Simulation summary

CO2 (P42/mnm), at 1 GPa by DFT-LDA -> calculated smallest direct gap 7.137 eV
tetragonal Ag$_{3}$NbO$_{4}$ (I-42m) by r2SCAN+rVV10 -> calculated smallest direct gap 0.704 eV
cubic ZrO2 (Fm-3m) by HSE06@PBE -> calculated smallest direct gap 5.705 eV [lab value: ZrO2 (monoclinic, P21/c): smallest direct gap 5.3 eV (electron energy loss spectroscopy)]
rhombohedral CdSc$_{2}$SnO$_{6}$ (R3), -1% axial strain in the [0001] direction by r2SCANh -> calculated smallest direct gap 4.143 eV, median energy of the optical transitions 9.288 eV
tetragonal Sr$_{4}$Li$_{3}$AgTe$_{4}$F$_{4}$ (I-42m), -2% axial strain in the [110] direction by CAM-B3LYP -> calculated smallest direct gap 6.075 eV
orthorhombic MgTa$_{2}$O$_{6}$ (Cmmm) by HSE06 hybrid DFT -> calculated smallest direct gap 4.044 eV [lab value: MgTa2O6 (P42/mnm): optical gap 4.28 eV (at an unstated temperature, from the absorption edge in transmission, on a single crystal)]
triclinic C$_{14}$H$_{12}$O$_{8}$S$_{4}$ (P-1), +1% axial strain along [001] at fixed cross-section by DFT-LDA -> calculated smallest direct gap 0.716 eV
triclinic C$_{3}$H$_{6}$N$_{8}$ (P-1) by MS0 -> calculated smallest direct gap 4.581 eV
tetragonal BaTiO$_{3}$ (P4mm), +5.4% [100]/[001] shear strain by MN15 -> calculated smallest direct gap 5.633 eV, median energy of the optical transitions 10.81 eV [lab value: unstrained BaTiO3 (P4mm): smallest direct gap 3.05 eV (298 K, optical absorption)]
monoclinic Ag$_{2}$CdSiSe$_{3}$Te (Cm), at 1 GPa by HSE06 hybrid DFT -> calculated smallest direct gap 1.319 eV, hole mass (harmonic mean over directions) 0.800 m_e
GaAl4PAs4 (R3m), +2.25% shear strain between [1-100] and [11-20] by HSE06 hybrid DFT -> calculated smallest direct gap 2.212 eV
La2Al3LuO9 (P3m1) by HSEsol -> calculated smallest direct gap 4.483 eV